{"compound": "cubic As2O3", "method": "r2SCAN+D3(BJ)", "unit-cell parameter a [Å]": 10.91, "mass density [g/cm^3]": 4.047, "average nearest-neighbor distance ⟨dNN⟩ [Å]": 1.805, "lab value": "a = 11.06 Å (cubic arsenolite, powder X-ray diffraction), density = 3.86 g/cm³ (cubic)"}
{"compound": "CoPdNi", "space_group": "P3m1, trigonal", "method": "DFT (PBE)", "unit-cell parameter a [Å]": 2.631, "c [Å]": 6.305, "mass density [g/cm^3]": 9.841, "average nearest-neighbor distance ⟨dNN⟩ [Å]": 2.509}
{"compound": "BiTeCl", "space_group": "P6_3mc, hexagonal", "method": "r2SCAN+D3(BJ)", "unit-cell parameter a [Å]": 4.262, "c [Å]": 12.64, "mass density [g/cm^3]": 6.215, "average nearest-neighbor distance ⟨dNN⟩ [Å]": 2.987, "lab value": "a = 4.245, c = 12.399 Å (hexagonal layered low-pressure phase, single crystal, single-crystal XRD)"}
{"compound": "MgEuNi", "space_group": "P2_13, cubic", "method": "PBE+U", "unit-cell parameter a [Å]": 6.707}
{"compound": "Co4HfZrSi4", "space_group": "C2/m, monoclinic", "system": "+1% biaxial strain parallel to (100)", "method": "DFT (PBE)", "unit-cell parameter a [Å]": 10.28, "b [Å]": 3.772, "c [Å]": 7.545, "mass density [g/cm^3]": 7.541, "average nearest-neighbor distance ⟨dNN⟩ [Å]": 2.376, "min. Si–1NN distance [Å]": 2.241}
{"compound": "ordered PtGe0.5Si0.5", "space_group": "Pmc2_1, orthorhombic", "system": "uniaxial strain ε = +1.2% along [001]", "method": "DFT (PBEsol)", "unit-cell parameter a [Å]": 3.646, "b [Å]": 5.980, "c [Å]": 5.727, "mass density [g/cm^3]": 13.06, "average nearest-neighbor distance ⟨dNN⟩ [Å]": 2.439, "min. Ge–1NN distance [Å]": 2.497}
{"compound": "HfFeSe", "space_group": "F-43m", "method": "DFT (PBEsol)", "unit-cell parameter a [Å]": 5.738, "mass density [g/cm^3]": 11.02, "average nearest-neighbor distance ⟨dNN⟩ [Å]": 2.485, "min. Se–1NN distance [Å]": 2.485, "maximum distance from Se to its first-shell neighbors [Å]": 2.485}
{"compound": "Mg2HgIn2Pb", "space_group": "Pm, monoclinic", "method": "DFT (PBEsol)", "unit-cell parameter a [Å]": 6.579, "b [Å]": 4.469, "c [Å]": 9.802, "mass density [g/cm^3]": 7.909, "average nearest-neighbor distance ⟨dNN⟩ [Å]": 3.068, "conventional unit-cell parameter β [°]": 91.84}
{"compound": "CdZnGa4O8", "space_group": "F-43m, cubic", "system": "P = 20 GPa", "method": "DFT (PBEsol)", "unit-cell parameter a [Å]": 8.248, "mass density [g/cm^3]": 6.920, "average nearest-neighbor distance ⟨dNN⟩ [Å]": 1.942, "min. O–1NN distance [Å]": 1.933, "maximum distance from O to its first-shell neighbors [Å]": 2.031, "(V − V0)/V0 [%]": -8.726}
{"compound": "TaMoS4", "space_group": "Cm, monoclinic", "system": "-1.5% biaxial strain parallel to (100)", "method": "PBE+D3(BJ)", "unit-cell parameter a [Å]": 11.96, "b [Å]": 3.185, "c [Å]": 5.526, "mass density [g/cm^3]": 6.470, "average nearest-neighbor distance ⟨dNN⟩ [Å]": 2.412, "min. Mo–1NN distance [Å]": 2.406}
{"compound": "AgBiV4O12", "space_group": "P-1, triclinic", "system": "P = 5 GPa", "method": "r2SCAN meta-GGA", "unit-cell parameter a [Å]": 4.962, "b [Å]": 6.921, "c [Å]": 7.078, "mass density [g/cm^3]": 5.600, "average nearest-neighbor distance ⟨dNN⟩ [Å]": 1.788, "mean distance d_avg of the 6 nearest atoms from the Ag site [Å]": 2.322}
{"compound": "Eu12Co6Sn", "space_group": "Im-3, cubic", "method": "PBE+U", "unit-cell parameter a [Å]": 10.46}
{"compound": "HfPtS4", "space_group": "P2/m, monoclinic", "system": "-0.75% biaxial strain parallel to (100)", "method": "r2SCAN+D3(BJ)", "unit-cell parameter a [Å]": 5.814, "b [Å]": 3.562, "c [Å]": 5.883, "mass density [g/cm^3]": 6.841, "average nearest-neighbor distance ⟨dNN⟩ [Å]": 2.434, "min. Hf–1NN distance [Å]": 2.522}
{"compound": "SnSiO4", "space_group": "Cmmm", "method": "DFT (PBEsol)", "unit-cell parameter a [Å]": 6.273, "b [Å]": 6.435, "c [Å]": 2.954, "mass density [g/cm^3]": 5.871, "average nearest-neighbor distance ⟨dNN⟩ [Å]": 1.838}
{"compound": "Mg16Tb2Mn7", "space_group": "Amm2, orthorhombic", "method": "DFT (PBE)", "unit-cell parameter a [Å]": 4.820, "b [Å]": 14.34, "c [Å]": 15.36}
{"compound": "Ta3Cr3Ga5", "space_group": "P6_3/mmc, hexagonal", "method": "DFT (PBE)", "unit-cell parameter a [Å]": 8.690, "c [Å]": 5.393}
{"compound": "HfWO5", "space_group": "Pmma, orthorhombic", "system": "P = 10 GPa", "method": "DFT (PBEsol)", "unit-cell parameter a [Å]": 7.250, "b [Å]": 3.775, "c [Å]": 6.114, "mass density [g/cm^3]": 8.779, "average nearest-neighbor distance ⟨dNN⟩ [Å]": 1.897, "min. Hf–1NN distance [Å]": 1.933}
{"compound": "SnWSe4", "space_group": "P2/m", "system": "at 2 GPa", "method": "rev-vdW-DF2", "unit-cell parameter a [Å]": 5.626, "b [Å]": 3.544, "c [Å]": 6.890, "mass density [g/cm^3]": 7.490, "average nearest-neighbor distance ⟨dNN⟩ [Å]": 2.569, "min. Sn–1NN distance [Å]": 2.779}
{"compound": "wurtzite CuI", "system": "uniaxial strain ε = +0.8% along [0001]", "method": "DFT (PBE)", "unit-cell parameter a [Å]": 4.279, "c [Å]": 7.115, "mass density [g/cm^3]": 5.606, "average nearest-neighbor distance ⟨dNN⟩ [Å]": 2.636, "min. I–1NN distance [Å]": 2.636, "maximum distance from I to its first-shell neighbors [Å]": 2.638, "lab value": "unstrained CuI (marshite, F-43m): density = 5.62 g/cm³ (298 K); unstrained CuI (β (wurtzite), P63mc): a = 4.31 Å (high-temperature phase, stable 402-440 C, high-temperature X-ray diffraction)"}
{"compound": "RuNiSi4", "space_group": "R-3m, rhombohedral", "system": "P = 2 GPa", "method": "DFT (PBEsol)", "unit-cell parameter a [Å]": 3.847, "c [Å]": 19.38, "mass density [g/cm^3]": 5.456, "average nearest-neighbor distance ⟨dNN⟩ [Å]": 2.345}
{"compound": "GeZr2O6", "space_group": "C222, orthorhombic", "method": "DFT (PBE)", "remark": "doubtful", "unit-cell parameter a [Å]": 6.084, "b [Å]": 10.19, "c [Å]": 6.571, "mean distance d_avg of the 4 nearest atoms from the Zr site [Å]": 1.954}
{"compound": "PtGeSb2Te5", "space_group": "P3m1, trigonal", "system": "-0.75% biaxial strain parallel to (0001)", "method": "rev-vdW-DF2", "unit-cell parameter a [Å]": 4.129, "c [Å]": 17.08, "mass density [g/cm^3]": 7.567, "average nearest-neighbor distance ⟨dNN⟩ [Å]": 2.900, "min. Pt–1NN distance [Å]": 2.764, "maximum distance from Pt to its first-shell neighbors [Å]": 2.765}
{"compound": "MgZnO2", "space_group": "P3m1", "system": "-1.5% uniaxial strain along [0001]", "method": "DFT (PBEsol)", "unit-cell parameter a [Å]": 3.283, "c [Å]": 5.053, "mass density [g/cm^3]": 4.284, "average nearest-neighbor distance ⟨dNN⟩ [Å]": 1.972, "min. Mg–1NN distance [Å]": 1.964, "maximum distance from Mg to its first-shell neighbors [Å]": 1.987}
{"compound": "ordered PbS0.75Se0.25", "space_group": "Cmmm, orthorhombic", "method": "DFT (PBE)", "unit-cell parameter a [Å]": 8.574, "b [Å]": 12.12, "c [Å]": 4.286, "mass density [g/cm^3]": 7.483, "average nearest-neighbor distance ⟨dNN⟩ [Å]": 3.012, "min. Se–1NN distance [Å]": 3.067}